Computed values

Calculations on monoclinic yttrium oxide (+0.75% [100] uniaxial strain) with r²SCAN yield a minimum optical phonon frequency ω_min at the Γ point (imaginary modes negative) of 92.45 cm⁻¹.
With PET-OMat-S (machine-learned potential), we obtain for ordered In0.2Ga0.8N (R3m) a minimum optical phonon frequency ω_min at the Γ point (imaginary modes negative) of 69.84 cm⁻¹.
Calculations on SiGeN2O (P1) ((001)-plane biaxial strain: +1.5%, cell clamped out of plane) with HSE06 yield a minimum optical phonon frequency ω_min at the Γ point (imaginary modes negative) of 152.8 cm⁻¹.
With SevenNet-l3i5 (machine-learned potential), we obtain for InGaPSb (P3m1) a minimum optical phonon frequency ω_min at the Γ point (imaginary modes negative) of 58.84 cm⁻¹.
Calculations on Ti2VC2 (titanium vanadium carbide) (R-3m) with PBEsol yield a minimum optical phonon frequency ω_min at the Γ point (imaginary modes negative) of 172.6 cm⁻¹.
With PBEsol, we obtain for zinc telluride (ZnTe) (F-43m) (+0.5% [111] uniaxial strain) a minimum optical phonon frequency ω_min at the Γ point (imaginary modes negative) of 179.7 cm⁻¹, an average lattice thermal conductivity at 300 K of 21.94 W m⁻¹ K⁻¹, a lattice contribution to the thermal conductivity normal to the c axis at 300 K of 21.80 W m⁻¹ K⁻¹, a κph ∥ c at 300 K of 22.22 W m⁻¹ K⁻¹ and an average κL at 300 K (isotopically pure) of 23.12 W m⁻¹ K⁻¹. In the lab, unstrained ZnTe (F-43m) shows a thermal conductivity of 18 W/(m K) (300 K). In the lab, unstrained ZnTe (cubic, F-43m) shows a thermal conductivity of 0.18 W/(cm K) (300 K).
Calculations on SbI3Br2Cl6 (P-1) (under 3 GPa) with r2SCAN+D3(BJ) yield a minimum optical phonon frequency ω_min at the Γ point (imaginary modes negative) of 53.69 cm⁻¹.
Calculations on CaLaPd2As2 (calcium lanthanum palladium arsenide) (P-3m1) with vdW-DF-cx yield a minimum optical phonon frequency ω_min at the Γ point (imaginary modes negative) of 59.85 cm⁻¹.
Calculations on MgBe2ZnS4 (magnesium beryllium zinc sulfide) (P-42m) (+1% isotropic strain within the (001) plane) with HSE06 yield a minimum optical phonon frequency ω_min at the Γ point (imaginary modes negative) of 117.9 cm⁻¹.
Calculations on CsAlSe3 (cesium aluminum selenide) (Cc) (-0.8% isotropic strain within the (001) plane) with r²SCAN yield a minimum optical phonon frequency ω_min at the Γ point (imaginary modes negative) of 29.35 cm⁻¹.
Calculations on lead titanate (PbTiO3) (P21/m) (-3% isotropic strain within the (100) plane) with r²SCAN yield a minimum optical phonon frequency ω_min at the Γ point (imaginary modes negative) of 50.46 cm⁻¹, an average high-frequency dielectric constant of 5.213 and a polarization-averaged long-wavelength refractive index of 2.283. Measurements on unstrained PbTiO3 (P4mm) find an electronic permittivity of 6.25 and a refractive index of 2.668 (ceramic, at 633 nm, 300 K, ellipsometry).
Calculations on YNi2Si2 (I4/mmm) (-1% biaxial strain in the (110) plane) with HSE06 yield a minimum optical phonon frequency ω_min at the Γ point (imaginary modes negative) of 124.4 cm⁻¹.
Calculations on 3R-MoSSe (R3m) (under 2 GPa) with r2SCAN+D3(BJ) yield a minimum optical phonon frequency ω_min at the Γ point (imaginary modes negative) of 213.5 cm⁻¹.
With N12, we obtain for ordered Mg0.5Zn0.5S (R-3m) a minimum optical phonon frequency ω_min at the Γ point (imaginary modes negative) of 81.75 cm⁻¹.
With PBEsol, we obtain for MnCo5Sb (manganese cobalt antimonide) (P4/mmm) a minimum optical phonon frequency ω_min at the Γ point (imaginary modes negative) of 123.8 cm⁻¹.
Calculations on intermetallic RhPt2Zn (P4/mmm) with optB88-vdW yield a minimum optical phonon frequency ω_min at the Γ point (imaginary modes negative) of 113.1 cm⁻¹.
Calculations on LaScPt2Zn (I-4m2) with PBEsol yield a minimum optical phonon frequency ω_min at the Γ point (imaginary modes negative) of 71.69 cm⁻¹, a phonon-limited basal-plane resistivity at 300 K of 48.67 micro-ohm cm, a phonon-limited resistivity along the c axis at 300 K of 63.73 micro-ohm cm, a λep of 0.616 and an average distance an electron travels between collisions at 300 K of 3.137 nm.
Calculations on intermetallic Mg2Pd3Sn (P-3m1) with PET-OMAD-S (machine-learned potential) yield a minimum optical phonon frequency ω_min at the Γ point (imaginary modes negative) of 81.04 cm⁻¹.
With HSE06, we obtain for intermetallic V2CrFe (Fm-3m) a minimum optical phonon frequency ω_min at the Γ point (imaginary modes negative) of 274.2 cm⁻¹.
With HSE06+D3, we obtain for Mg2Al2Te4Se (P-3m1) (uniaxially strained by +1% along [1-100], zero transverse strain) (remark: doubtful: the run may have ended in a false, metastable or unconverged electronic or spin state) a minimum optical phonon frequency ω_min at the Γ point (imaginary modes negative) of 25.33 cm⁻¹.
With r2SCAN+D3(BJ), we obtain for Nb2PtS4Se2 (P3m1) a minimum optical phonon frequency ω_min at the Γ point (imaginary modes negative) of 23.95 cm⁻¹.
Calculations on RbAcSeTe (R3m) with BEEF-vdW yield a minimum optical phonon frequency ω_min at the Γ point (imaginary modes negative) of 57.02 cm⁻¹.
With MACE-MPA-0 (machine-learned potential), we obtain for barium metatantalate (BaTa2O6) (P4/mmm) (in the SrTa2O6 lattice) a minimum optical phonon frequency ω_min at the Γ point (imaginary modes negative) of 62.34 cm⁻¹.
Calculations on intermetallic Ti2PdAl3 (R-3m) with EAM (force field) (remark: doubtful: it relaxed to a cell whose proportions differ from the given one's by over 8%) yield a minimum optical phonon frequency ω_min at the Γ point (imaginary modes negative) of -72.73 cm⁻¹.